Computed values

Crystal  Symmetry  System  Functional  Remark  Result  observed
α-Sn  Fd-3m  Y_Sn, 1 out of 32  r2SCAN meta-GGA  -  unit-cell edge length a 6.603 angstrom; mean distance between the dopant and its 4 nearest neighbours 2.998 angstrom; relative variation of the volume per atom 1.646 %  -
Ca2Cu3(10-10)  P-3m1  film thickness 10.6 Å  r2SCAN+rVV10  doubtful  electronic DOS in a window of about ±0.2 eV centered on the Fermi energy 0.600 states/eV per atom  -
Na2CdSTe(11-20)  P3m1  film thickness 11.4 Å  HSE06 hybrid DFT  -  mean nearest-neighbour distance 2.679 angstrom; height difference between the highest and lowest nuclei in the film 9.775 angstrom; smallest interatomic separation 2.443 angstrom  -
Ba3Pd4Zn4(100)  I-43m  film thickness 7.9 Å  DFT-LDA  -  electron work function 3.96 eV  -
Mg3TaIr4  P4/mmm  neutral Vac_Mg (site 1 of 3), 32-atom supercell  r2SCAN meta-GGA  -  mean outward displacement of first-shell atoms from the defect site -0.030 angstrom; displacement d_max of the most displaced host atom 0.030 angstrom  -
Cd3ZnS2Se2  Cmm2  P_Se, 1 out of 8  HSE06 hybrid DFT  -  theoretical widest gap in the density of states around EF 1.652 eV  -
Cs2NbSeCl5(100)  I4mm  film thickness 3.6 Å  GAM  -  surface energy 0.13 J m⁻²  -
VTeSe4  C2/m  sheet, 1 layer  HSE06+D3(BJ)  doubtful  theoretical band-gap energy 0.34 eV  -
Sc4Pd2AuGa(10-10)  R-3m  film thickness 4.0 Å  r2SCAN meta-GGA  -  electron work function 3.28 eV  -
Cs2PbCl2At2  I4/mmm  neutral Vac_Cs, 35-site supercell, all Δμ = 0 relative to the elemental phases  DFT (PBEsol)  -  formation energy E_f 3.90 eV  -
HfTi3Ga2  Pmc21  -  HSE03  -  theoretical band-gap energy 0.00 eV  -
Mg2Zr6Co3Ru5  Pm  -  DFT (PBEsol)  -  electronic DOS in a window of about ±0.4 eV centered on the Fermi energy 0.406 states/eV per atom; energy of mixing ΔE_mix (reference states: MgZr3Ru4 and MgZr3Co4, both in space group R-3m) -12.33 meV per atom  -
Ni8In2P  P4/mmm  -  r2SCAN+rVV10+SOC  -  electronic DOS in a window of about ±0.4 eV centered on the Fermi energy 0.769 states/eV per atom  -
In2Si2Te5S  -  two-dimensional (2D) nanosheet  DFT (PBEsol)  -  theoretical band-gap energy 0.76 eV  -
CoTeS2  R-3m  P substituting for S, 12.5% P  r2SCAN meta-GGA  -  electronic DOS in a window of about ±0.4 eV centered on the Fermi energy 0.372 states/eV per atom  -
Ni3Pt4In  Pmmm  -  r2SCAN meta-GGA  -  average volume per atom 14.2 Å3/atom  -
2H-WTe2  -  Ru_W, x_Ru = 12.5%  GW (G0W0@HSE06)  -  theoretical widest gap in the density of states around EF 0.727 eV; theoretical E_LUMO − E_HOMO 0.727 eV  WTe2 (1T', 6-layer polytype): band gap = 0.06 eV (quantum spin Hall monolayer on bilayer graphene/6H-SiC, ARPES)
Re2S3Se  P-1  -  r2SCAN+D3(BJ)  -  average volume per atom 19.0 Å3/atom  -
Si8CGe7  Pmm2  -  MS-PBEl  -  theoretical E_LUMO − E_HOMO 0.000 eV  -
L12 TiCo3  -  -  MEAM (force field)  -  average volume per atom 11.7 Å3/atom  volume = 11.80 Å³/atom (diffraction)
CuAlTe2  I-42d  Pb substituting for Al, 1 in 8  r2SCAN meta-GGA  -  unit-cell edge length a 6.082 angstrom; cell length c 12.14 angstrom; mean distance between the dopant and its 4 nearest neighbours 2.968 angstrom; relative variation of the volume per atom 2.531 %  -
Cs2PuCl6  P-3m1  -  DFT (PBEsol)  -  unit-cell edge length a 7.371 angstrom; cell length c 6.029 angstrom  a = 7.43, c = 6.03 Å (K2GeF6 type, powder)
VNiP  P-62m  neutral vanadium on the phosphorus site (9-fold site), 27-atom supercell  HSE06 hybrid DFT  -  electronic DOS in a window of about ±0.4 eV centered on the Fermi energy 0.493 states/eV per atom  -
Ag2HgGeS2Se2  C2  neutral S_Se, 32-site supercell, all Δμ = 0 relative to the elemental phases  HSE06 hybrid DFT  -  formation energy E_f 0.00 eV  -